1. FeCo2Ga3 [P4/mmm, tetragonal]: r2SCAN (remark: doubtful: it relaxed to a cell whose proportions differ from the given one's by over 8%) transverse speed of sound in a polycrystal 2.729 km/s, elastic Debye temperature 395.3 K
2. Na2Ge4O9 [Pca21, orthorhombic]: PBEsol transverse speed of sound in a polycrystal 2.652 km/s, elastic Debye temperature 382.9 K
3. TaNb2Mo3 [I4/mmm], I4/mmm order with 67% unlike pairs: PET-OMat-S (machine-learned potential) transverse speed of sound in a polycrystal 2.297 km/s, elastic Debye temperature 300.7 K
4. Mg2GdCu [I4/mmm, tetragonal], lattice parameters set to Mg2GdAg values: PBEsol transverse speed of sound in a polycrystal 1.457 km/s, elastic Debye temperature 176.3 K
5. Cu2SiS2Te [Imm2, orthorhombic], lattice parameters set to Cu2GeS2Te values: PBEsol transverse speed of sound in a polycrystal 2.663 km/s, elastic Debye temperature 323.0 K
6. Al2GeS [I-42d, tetragonal]: PBEsol transverse speed of sound in a polycrystal 3.277 km/s, elastic Debye temperature 388.9 K
7. MgTiCdGa [Pmmm, orthorhombic], lattice parameters set to MgTiZnGa values: r2SCAN transverse speed of sound in a polycrystal 3.275 km/s, elastic Debye temperature 430.8 K
8. UPS [P4/nmm, tetragonal]: r2SCAN transverse speed of sound in a polycrystal 2.733 km/s, elastic Debye temperature 332.0 K [experiment: Debye temperature = 267 K (single crystal, calorimetric, low-temperature heat capacity)]